With r2SCAN, we obtain for orthorhombic Sn<sub>3</sub>ZnO<sub>4</sub> (Amm2, #38) a hole mass (harmonic mean over directions) of 0.699 m_e.
With r2SCAN, we obtain for monoclinic In<sub>3</sub>Al<sub>2</sub>GaN<sub>5</sub>As (Cm, #8) (-0.5% uniaxial strain along [010]) a longest distance from Ga to its first shell of neighbours of 2.321 Å and a mean transverse strain of 0.130 %.
With PBEsol, we obtain for Mg2HgZnSeTe3 (Pmm2) a formation energy of -0.59 eV per atom.
Experiment gives unstrained MnCO3 (R-3c) a = 4.777, c = 15.664 Å (diffraction). Experiment gives unstrained MnCO3 (hexagonal, R-3c) a density of 3.7 g/cm³ (298 K). With r2SCAN, we obtain for rhodochrosite (MnCO3) (R-3c, #167) (-2% axial strain in the [0001] direction) a lattice constant a of 4.799 Å, a lattice constant c of 15.20 Å, a density of 3.777 g/cm³, a mean distance to the nearest neighbour of 1.469 Å, a shortest distance from O to its first shell of neighbours of 1.291 Å and a longest distance from O to its first shell of neighbours of 1.291 Å.
Calculations on orthorhombic Ni<sub>5</sub>ZnAl<sub>2</sub> (Cmmm, #65) with TASK yield a calculated band gap of 0.00 eV.
With MS-PBEl, we obtain for orthorhombic Ag<sub>2</sub>UO<sub>4</sub> (Cmmm, #65) a formation energy of -1.58 eV per atom.
With PET-OMat-S (machine-learned potential), we obtain for orthorhombic Ni<sub>5</sub>Si<sub>3</sub> (Cmmm, #65) a volume of 11.0 Å³ per atom.
With PBEsol, we obtain for Ni5GaP (P4/mmm) (+1% biaxial strain in the (100) plane) a density of states within about 0.2 eV of the Fermi level of 0.186 states/eV per atom, an energy relative to the unstrained cell of 2.048 meV/atom and a mean in-plane stress, positive in tension of 2.988 GPa.